Calculated properties

* KYSn2O6 (Amm2): DFT (r2SCAN) calculated min. direct gap 3.049 eV
* W4PtSi7 (Amm2), at 4 GPa: PET-MAD-S 1.6 (machine-learned potential) volume per atom 13.5 Å³/atom
* Ba2PbHf3O9 (P4/mmm), -1.5% biaxial strain in the (110) plane: PET-OMat-S (machine-learned potential) volume per atom 14.4 Å³/atom
* ordered ReS₁.₅Te₀.₅ (#31): DFT (LDA) (remark: doubtful: it includes the strain energy of another functional's geometry) formation enthalpy -0.29 eV atom⁻¹
* CaTiO3 (P4mm): GW (G0W0@PBE) calculated energy gap 4.01 eV [experimental value: CaTiO3 (orthorhombic perovskite, Pnma): band gap 3.46 eV]
* TiGeO4 (Cmmm), on the lattice of SnGeO4: PBEsol+U G_VRH 106.9 GPa, Young's modulus (Voigt–Reuss–Hill average) 263.8 GPa
* IrIn₆Si₂O₈ (#225), -1.2% biaxial strain in the (001) plane: revTPSS (remark: doubtful) density of electronic states g(E) within roughly 0.4 eV on either side of the Fermi level 0.142 states/eV per atom
* In₂AlSb₃ (#9): revTPSS (remark: doubtful: it includes the strain energy of another functional's geometry) formation enthalpy -0.05 eV atom⁻¹
* ordered Zr₀.₂₅Ti₀.₇₅Si₀.₇₅Ge₀.₂₅ (#6), +0.8% biaxial strain in the (001) plane: DFT (PBEsol) density of electronic states g(E) within roughly 0.2 eV on either side of the Fermi level 0.294 states/eV per atom, strain energy E_s 1.601 meV/atom, mean in-plane stress (negative in compression) 2.147 GPa
* NbMo₃C₂N₂ (#6), -2.4% biaxial strain in the (010) plane: DFT (r2SCAN) density of electronic states g(E) within roughly 0.2 eV on either side of the Fermi level 0.294 states/eV per atom, strain energy E_s 30.81 meV/atom, mean in-plane stress (negative in compression) -19.24 GPa
* SbNbO₄ (#65): MACE-MPA-0 (machine-learned potential) volume per atom 14.0 Å³/atom [experimental value: SbNbO4 (Pna21): volume 13.47 Å³/atom (diffraction)]
* D022 VAl₃ (#139): PET-MAD-S 1.6 (machine-learned potential) formation enthalpy -0.33 eV atom⁻¹ [experimental value: formation enthalpy -111 kJ/mol (at 298 K, by calorimetry)]